Computed values

## sanguite (KCuCl$_3$)
r2SCAN+rVV10 results
volume: 24.3 Å^3/atom
observed: volume 24.06 Å³/atom (diffraction)

## HoSnGe (Cmcm)
r2SCAN results
volume: 23.3 Å^3/atom

## Cu2FeGa (P4/mmm)
r2SCAN results
volume: 12.2 Å^3/atom

## BaPd$_4$Si$_4$ (I4/m)
r2SCAN results
volume: 18.3 Å^3/atom

## BaIn$_2$Al$_2$ (I4/mmm)
r2SCAN results
volume: 26.6 Å^3/atom

## RbCuMoBr$_6$ (C2)
r2SCAN+U+rVV10 results
volume: 32.7 Å^3/atom

## Sc$_{12}$ZrIn$_3$ (P4/mmm)
r2SCAN results
volume: 23.5 Å^3/atom

## CaPd$_2$As$_2$ (P4/mmm)
r2SCAN results
volume: 19.2 Å^3/atom

## La$_3$MgO (Imm2)
r2SCAN+rVV10 results
volume: 28.7 Å^3/atom

## HfFeSn (Cmcm)
r2SCAN results
volume: 17.9 Å^3/atom

## Fe$_2$Ni$_5$Pt$_2$ (C2/m)
r2SCAN results
volume: 12.1 Å^3/atom

## Rb$_2$CaNpO$_4$ (P2/m)
r2SCAN+U results
volume: 17.6 Å^3/atom